First-principles data

At the PET-MAD-S 1.6 (machine-learned potential) level, Nb5Ag (Cmmm) shows a θ_D from the mean sound velocity of 250.6 K.

At the DFT-HSE06 level, CsKCAs2 (C2/m) (2 + 2 superlattice) (remark: doubtful) shows an electron effective mass m* of 1.27 m_0.

At the mTASK level, a sheet of MnSeTe (two layers, parallel, Se over Te) shows a density of electronic states g(E) within roughly 0.2 eV on either side of the Fermi level of 0.383 states/eV per atom, a DOS spin polarization near E_F of 71.45 % and a maximum local spin moment of 3.950 μ_B.

At the PET-OMat-S (machine-learned potential) level, La4Zn2Al (No. 166) shows a formation energy from the elements of -0.2 eV atom⁻¹.

According to DFT-PBEsol, Zr2Mn2Co2SnPb (No. 31) (2 + 2 superlattice) (remark: doubtful: the cells may be in different spin or electronic states, so their differences needn't come from the stated change) has a V/N of 15 Å^3/atom.

According to PET-OMat-S (machine-learned potential), AgSbSe (No. 62) has a formation energy from the elements of -0.1 eV atom⁻¹.

According to DFT-r2SCAN, CoPdGe2 (No. 14) (2 + 2 superlattice) has a D_calc of 8.959 g/cm3, an average nearest-neighbour interatomic distance of 2.371 Å, a unit-cell parameter a of 6.825 Å, a cell parameter along the b axis of 6.130 Å, a cell parameter along the c axis of 5.504 Å and a β angle of the conventional unit cell of 90.11 deg.

According to DFT-r2SCAN, Cr2Co (No. 227) has a density of electronic states g(E) within roughly 0.4 eV on either side of the Fermi level of 1.010 states/eV per atom.

At the mBEEF level, ZrVPt4Ga2 (No. 164) (2 + 2 superlattice) (remark: doubtful: it includes the strain energy of another functional's geometry) shows a formation energy from the elements of -0.9 eV atom⁻¹.

According to PET-OMat-S (machine-learned potential), SrNi3 (No. 166) has a formation energy from the elements of -0.1 eV atom⁻¹.

According to DFT-HSE06, MgPd3 (No. 59) has a density of electronic states g(E) within roughly 0.4 eV on either side of the Fermi level of 0.355 states/eV per atom.

According to BEEF-vdW, a 2D sheet of SnAsSe3 (two layers, parallel, Se over Se) has a calculated electronic band gap of 0.0 eV.

At the MACE-MPA-0 (machine-learned potential) level, hexagonal MoP shows a V/N of 14 Å^3/atom. When MoP (P-6m2) is measured, the volume is 14.35 Å³/atom (diffraction).

According to r2SCAN+D3(BJ), Ge2BiAsSe2 (No. 8) (1 + 1 superlattice) has a D_calc of 6.044 g/cm3, an average nearest-neighbour interatomic distance of 2.468 Å, a unit-cell parameter a of 11.49 Å, a cell parameter along the b axis of 4.039 Å, a cell parameter along the c axis of 6.954 Å and a β angle of the conventional unit cell of 91.55 deg.

At the DFT-r2SCAN level, MgAl2Se2S2 (No. 5) (1 + 1 superlattice) shows a formation energy from the elements of -1.3 eV atom⁻¹.

According to AM05, V3Mo3RhGa (No. 148) (2 + 2 superlattice) (remark: doubtful: it includes the strain energy of another functional's geometry) has a formation energy from the elements of -0.2 eV atom⁻¹.

At the HSEsol level, a 2D sheet of ZrSeHI (two layers, parallel, Se over Zr) shows a calculated electronic band gap of 0.9 eV.

At the AM05 level, PtAu3 (No. 166) shows a density of electronic states g(E) within roughly 0.4 eV on either side of the Fermi level of 0.402 states/eV per atom.

According to DFT-r2SCAN, SnSiC (No. 119) has a density of electronic states g(E) within roughly 0.4 eV on either side of the Fermi level of 0.288 states/eV per atom.

At the PBEsol+D3 level, Na2SiO3 (No. 36) shows an electron effective mass m* of 0.47 m_0.

At the DFT-PBEsol level, ordered In2Se0.5S0.5 (No. 38) shows a V/N of 25 Å^3/atom.

According to DFT (LDA), NbSe2H (R3m) has an electron effective mass m* of 0.52 m_0.

According to DFT-HSE06, AgGa3AsPSe2 (Pmm2) (1 + 1 superlattice) has an average distance between P and its 4 nearest neighbours of 2.383 Å.

According to DFT-r2SCAN, MoRh (P4/mmm) has a density of electronic states g(E) within roughly 0.4 eV on either side of the Fermi level of 0.576 states/eV per atom.

At the DFT-HSE06 level, TiVMo2Se4Te4 (No. 156) (1 + 1 superlattice) shows a calculated electronic band gap of 0.0 eV.

At the MS2 level, TiTaV2Ge2 (P4mm) (remark: doubtful: it includes the strain energy of another functional's geometry) shows a formation energy from the elements of -0.6 eV atom⁻¹.

At the CHGNet 0.3.0 (machine-learned potential) level, zinc-blende CdSe shows an isotropic shear modulus μ (Hill approximation) of 13.65 GPa, a VRH Young's modulus of 37.56 GPa, a C11 of 62.55 GPa, a C12 of 44.00 GPa, a C44 of 17.70 GPa and a Poisson's ratio (Voigt–Reuss–Hill average) of 0.375. Measurements on CdSe (F-43m) find a Young's modulus of 53 GPa (film, on GaSb (211)B substrate, nanoindentation). Measurements on CdSe (P63mc) find a shear modulus of 15.3 GPa and a Poisson's ratio of 0.37.

At the optB88-vdW level, LuGe (Cmcm) shows a formation energy from the elements of -0.7 eV atom⁻¹.

According to DFT-r2SCAN, ScHf2P (No. 63) has a V/N of 20 Å^3/atom.

At the DFT-HSE06 level, a sheet of PbAt2 (two layers, parallel, At over Pb) shows an E_vac − E_VBM of 6.2 eV.

At the DFT-r2SCAN level, Cu2InAlS2Se2 (No. 1) shows a hole effective mass m_h* harmonically averaged over directions of 0.507 m_0.

At the DFT-PBEsol level, Pt10CdIn (No. 65) (1 + 1 superlattice) shows a V/N of 16 Å^3/atom.